DFT results

Ga₃ZnGeP₅ (C222₁) was studied in r2SCAN meta-GGA, where its volume equals 20.1 Å3/atom.
Within optB86b-vdW, Pb₂SnC₆N₃H₂₄I₇Br₂ (P1) is found to have a volume of 17.1 Å3/atom.
Within r2SCAN meta-GGA, Ti₃HfPb₄O₁₂ (I4mm) is found to have a volume of 13.3 Å3/atom.
MgZnS2 (R3m) was studied in r2SCAN meta-GGA, where its volume equals 21.1 Å3/atom.
Within r2SCAN meta-GGA, PtCoSi (Pnma) is found to have a volume of 12.5 Å3/atom.
SnBi₂PbBa₄O₁₂ (R3) was studied in r2SCAN meta-GGA, where its volume equals 15.8 Å3/atom.
Within r2SCAN+rVV10, AlRbTe₂ (I4/mcm) is found to have a volume of 33.7 Å3/atom.
W₈Pr₄Si₈C₃ (P4/mmm) was studied in r2SCAN meta-GGA, where its volume equals 16.8 Å3/atom.
Hf₃O (R3̄c) was studied in r2SCAN meta-GGA, where its volume equals 17.1 Å3/atom.
Bi₂S₃ (P2₁/m) was studied in r2SCAN+D4, where its volume equals 28.3 Å3/atom. As measured, Bi2S3 (Pnma) has a volume of 25.36 Å³/atom (diffraction).
CuAu2TaTe4 (P-42m) was studied in r2SCAN+rVV10, where its volume equals 28.4 Å3/atom.
Within DFT (PBEsol), Nb₆BaS₈ (P6̄) is found to have a volume of 17.7 Å3/atom.
Within r2SCAN meta-GGA, VBe₂N₃ (Cmc2₁) is found to have a volume of 8.7 Å3/atom.
Within r2SCAN meta-GGA, NbTi₃B₃O₁₃ (R3) is found to have a volume of 9.9 Å3/atom.
Within r2SCAN meta-GGA, V₂BiSbO₈ (C2) is found to have a volume of 16.1 Å3/atom.
BiScO3 (R3c) was studied in r2SCAN+rVV10, where its volume equals 13.6 Å3/atom. Experiment gives BiScO3 (C2) a volume of 13.73 Å³/atom (diffraction).
2H-ScCuO₂ was studied in r2SCAN+U, where its volume equals 12.8 Å3/atom. When it is measured, the volume is 12.77 Å³/atom (100 K, diffraction).
Cu6TaNbTe8 (F-43m) was studied in r2SCAN meta-GGA, where its volume equals 26.5 Å3/atom.
Within r2SCAN+U, RhCrF₆ (R32) is found to have a volume of 11.6 Å3/atom.
Co₃Te₄ (Fd3̄m) was studied in r2SCAN meta-GGA, where its volume equals 21.9 Å3/atom.
ErPtGa5 (P4/mmm) was studied in OFR2, where its volume equals 17.8 Å3/atom.
Within r2SCAN+rVV10, Mo₃W₃Cs₂Te₃Se₃ (P6̄) is found to have a volume of 27.6 Å3/atom.
Within r2SCAN meta-GGA, Ti₂MgN₃ (P3̄m1) is found to have a volume of 9.6 Å3/atom.
Within r2SCAN+rVV10, SnO2 (I-43m) is found to have a volume of 27.7 Å3/atom. In the lab, SnO2 (P42/mnm) shows a volume of 11.92 Å³/atom (diffraction).